YBO<sub>3</sub> [R-3c]
functional: HSE
calculated least direct gap: 7.05 eV

GdNiBi [F-43m]
functional: HSE
calculated least direct gap: 1.21 eV

SrLaO<sub>2</sub>Cl [Cmcm]
functional: r2SCAN+D3
calculated least direct gap: 3.82 eV

Ru<sub>2</sub>HfGe [Fm-3m]
functional: HSE
calculated least direct gap: 0.58 eV

perovskite CaFeO<sub>3</sub> [Pnma]
functional: HSE
calculated least direct gap: 0.83 eV

CaClF [Pnma]
functional: GGA-PBE
calculated least direct gap: 5.75 eV

MgSO<sub>3</sub>·5H<sub>2</sub>O [P1], treated as non-magnetic
functional: r2SCAN+rVV10
calculated least direct gap: 5.47 eV

K<sub>2</sub>Ti<sub>4</sub>O<sub>9</sub> [C2/m]
functional: r²SCAN
calculated least direct gap: 3.64 eV
measured: band gap 3.54 eV (optical absorption edge)

ordered Cd<sub>0.5</sub>Zn<sub>0.5</sub>Cl<sub>2</sub> [Imma]
functional: r2SCAN+rVV10
calculated least direct gap: 4.38 eV

KB2H7 [P21212]
functional: GGA-PBE
calculated least direct gap: 6.28 eV

Mg2ZrI6 [P3m1]
functional: HSE
calculated least direct gap: 1.21 eV

Ag<sub>2</sub>Be<sub>3</sub>Te<sub>4</sub> [P-4m2]
functional: HSE
calculated least direct gap: 1.80 eV

Cs<sub>2</sub>AgCuO<sub>2</sub> [Pnnm]
functional: HSE
calculated least direct gap: 2.37 eV

BaZn<sub>2</sub>N<sub>2</sub> [I4/mmm]
functional: r2SCAN+rVV10
calculated least direct gap: 1.18 eV

K<sub>2</sub>BaO<sub>2</sub> [P4<sub>2</sub>/nmc]
functional: HSE
calculated least direct gap: 3.14 eV
density: 3.43 g/cm³
energy above competing phases: 74 meV/atom

Bi2PdO2S2 [Immm]
functional: HSE
calculated least direct gap: 2.21 eV
density: 8.10 g/cm³

CaBe<sub>3</sub>O<sub>4</sub> [Ama2]
functional: HSE
calculated least direct gap: 5.88 eV

MgH<sub>2</sub>SO<sub>4</sub>F<sub>2</sub> [P2<sub>1</sub>/c]
functional: r2SCAN+rVV10
calculated least direct gap: 7.12 eV

OsSi4As3P [P1]
functional: HSE
calculated least direct gap: 2.43 eV

KInS<sub>2</sub> [R-3m]
functional: r²SCAN
calculated least direct gap: 2.68 eV

KScS<sub>2</sub> [R-3m]
functional: HSE
calculated least direct gap: 3.72 eV
density: 2.67 g/cm³
energy above competing phases: -79 meV/atom

Na<sub>2</sub>CdO<sub>2</sub> [Pbcn]
functional: r²SCAN
calculated least direct gap: 1.48 eV

YAlF<sub>6</sub> [R-3]
functional: HSE
calculated least direct gap: 9.87 eV

BaB<sub>2</sub>O<sub>4</sub> [R-3c]
functional: r²SCAN
calculated least direct gap: 5.15 eV

RaIBr [F-43m]
functional: HSE
calculated least direct gap: 5.24 eV

RbTl<sub>2</sub>IBr<sub>2</sub> [P-3m1]
functional: HSE
calculated least direct gap: 3.35 eV

RuC<sub>3</sub>O<sub>3</sub>Cl<sub>2</sub> [C2/m]
functional: r2SCAN+rVV10
calculated least direct gap: 2.97 eV

Ge<sub>2</sub>SbTe<sub>2</sub> [R3m]
functional: vdW-DF3-opt2
calculated least direct gap: 0.41 eV

ordered LiMg<sub>0.4</sub>Cd<sub>0.6</sub>P [I-4m2]
functional: HSE
calculated least direct gap: 2.08 eV

Cs<sub>2</sub>Hg<sub>3</sub>Te<sub>2</sub>O<sub>10</sub> [P-1]
functional: r²SCAN
calculated least direct gap: 1.92 eV

RbBaGdH<sub>6</sub> [P-62m]
functional: r²SCAN
calculated least direct gap: 3.64 eV

NaFePO<sub>5</sub> [P1]
functional: HSE
calculated least direct gap: 3.13 eV
density: 3.14 g/cm³